Zn2SnGeP4 [I-4] | HSE06+D3 | net spin moment: 0.00 μB per atom
Sr4Mg8In3Ga3Al2N16 [Cm] | r2SCAN with the gap of HSE06, with independent particles | imaginary part of the film's refractive index at 193 nm: 1.07 | film n at 193 nm: 2.22
AlSbB2O6 [C2/c, No. 15] | rev-vdW-DF2 | ΔH_f: -2.32 eV per atom
monoclinic indium vanadate [C2/m, No. 12] | r2SCAN meta-GGA | volume per atom: 13.8 Å³/atom [lab value: InVO4 (Cmcm): volume = 13.53 Å³/atom (diffraction)]
Zn3BeSe4 [P-4m2], temperature: 300 | Boltzmann equation in PET-MAD, on a structure that the potential relaxed and DFT didn't | relative coherence contribution to the lattice thermal conductivity at 300 K (BTE, machine-learned potential): 0.55 % | four-phonon scattering fraction for heat-carrying phonons at 300 K (BTE, MLIP): 9.8 % | cutoff MFP giving half of the total lattice thermal conductivity at 300 K by the BTE with a machine-learned force field: 176.0 nm | κ_L along a at 300 K (MLIP, BTE): 17.12 W m-1 K-1 | MLIP-BTE κ_l ∥ b at 300 K: 17.12 W m-1 K-1 | κ_L along c at 300 K (MLIP-BTE): 14.15 W m-1 K-1
Mg3SiB2O12C2 [R-3, No. 148] | r2SCAN meta-GGA | incompressibility: 146 GPa
orthorhombic VCaO3 [Pnma, No. 62] | derived from displacements and Berry phases for the dielectric response (r2SCAN+U) | average frequency of the IR-active modes: 192 cm⁻¹
PdGaO2 [P63/mmc], (10-10) surface | r2SCAN meta-GGA | γ_surf: 1.08 J/m²